At the DFT (r2SCAN) level, InB4P3As2 (R3m) (at 1.5 GPa) shows a volume of 14.9 A^3/atom.
At the HSE06+D3(BJ) level, Zr3S3Se2Te (R3) shows a volume of 23.5 A^3/atom.
At the MACE-MPA-0 (machine-learned potential) level, CsK3AuCl3 (Pm-3m) shows a volume of 37.2 A^3/atom.
According to MACE-MPA-0+D3(BJ) (machine-learned potential), CsZn2BO3Cl2 (R32) has a volume of 22.9 A^3/atom.
At the HISS level, rhombohedral SnGe2Si2 (R3m) shows a volume of 23.5 A^3/atom.
According to r2SCAN-L, tetragonal Ca2Sc2Si2O (I4/mmm) has a volume of 20.2 A^3/atom.
According to PET-MAD-S 1.6 (machine-learned potential), orthorhombic Ge3Si (Pmma) (+3% biaxial strain in the (010) plane) has a volume of 23.1 A^3/atom.
At the SevenNet-l3i5 (machine-learned potential) level, monoclinic CdIn2GeSbAs3 (Cm) (-0.75% uniaxial strain along [010]) shows a volume of 29.5 A^3/atom.
According to HSE03, BaLaZn2Ge2 (P-3m1) has a volume of 25.6 A^3/atom.
According to DFT (r2SCAN), rhombohedral K2BaMo2O8 (R-3m) has a volume of 17.1 A^3/atom.
At the hybrid DFT (HSE06) level, tetragonal SrPtGe3 (I4mm) shows a volume of 20.5 A^3/atom.
At the DFT (PBEsol) level, monoclinic KGaSe2 (C2/c) (+0.8% biaxial strain in the (001) plane) shows a volume of 29.6 A^3/atom.
At the DFT (PBEsol) level, tetragonal PrTeF (P4/nmm) shows a volume of 21.6 A^3/atom.
At the MACE-MPA-0 (machine-learned potential) level, epsilon-triiron nitride shows a volume of 10.2 A^3/atom. As measured, Fe3N (P6322) has a volume of 10.58 Å³/atom (diffraction).
According to PET-OMAD-S (machine-learned potential), In5As2Sb3 (R3m) has a volume of 32.0 A^3/atom.
According to hybrid DFT (HSE06), tetragonal VMoN (P4/nmm) has a volume of 10.8 A^3/atom.
At the PET-OMat-S (machine-learned potential) level, orthorhombic Cd3Se2Te (Pmm2) shows a volume of 32.0 A^3/atom.
At the r2SCAN+rVV10 level, cubic ZrAgCu4 (F-43m) shows a volume of 13.7 A^3/atom.
At the PET-OMat-S (machine-learned potential) level, tetragonal Li2SrGeS4 (I-42m) shows a volume of 21.4 A^3/atom. As measured, it has a volume of 20.73 Å³/atom (293 K, diffraction).
According to BEEF-vdW, hexagonal zirconium disulfide (P63mc) (-1.5% biaxial strain in the (0001) plane) has a volume of 24.3 A^3/atom.
According to MS1, WIn2BiO8 (Cmmm) has a volume of 13.2 A^3/atom.
According to PET-OMat-S (machine-learned potential), cubic NbIrNiAl (F-43m) has a volume of 14.6 A^3/atom.
According to HSE06+D3(BJ), LuOBr (P4/nmm) has a volume of 18.8 A^3/atom. Experiment gives it a volume of 19.73 Å³/atom (293 K, diffraction).
At the SevenNet-l3i5 (machine-learned potential) level, monoclinic Zn2Si2Bi3Sb (C2) shows a volume of 31.3 A^3/atom.
According to r2SCAN-L, rhombohedral Ta2Ni3Rh (R-3m) has a volume of 13.5 A^3/atom.
According to DFT (PBEsol), trigonal MgZnO2 (P3m1) has a volume of 11.9 A^3/atom.
At the DFT (r2SCAN) level, lithium niobite (LiNbO2) shows a volume of 9.5 A^3/atom. When LiNbO2 (P63/mmc) is measured, the volume is 9.66 Å³/atom (diffraction).
According to MACE-MPA-0 (machine-learned potential), monoclinic Y2SbSe (C2/m) has a volume of 27.2 A^3/atom.
At the DFT-LDA level, smithsonite (ZnCO3) (R-3c) (at 1.5 GPa) shows a volume of 8.9 A^3/atom. Experiment gives ZnCO3 (R-3c) at ambient pressure a volume of 9.39 Å³/atom (diffraction).
According to DFT (r2SCAN), Be2HgZnSe4 (P3m1) has a volume of 21.4 A^3/atom.
According to DFT (PBEsol), trigonal Sr2CdO3 (P-3m1) has a volume of 15.4 A^3/atom.
According to DFT-LDA, MoNi4 (I4/m) has a volume of 10.9 A^3/atom. When it is measured, the volume is 11.66 Å³/atom (diffraction).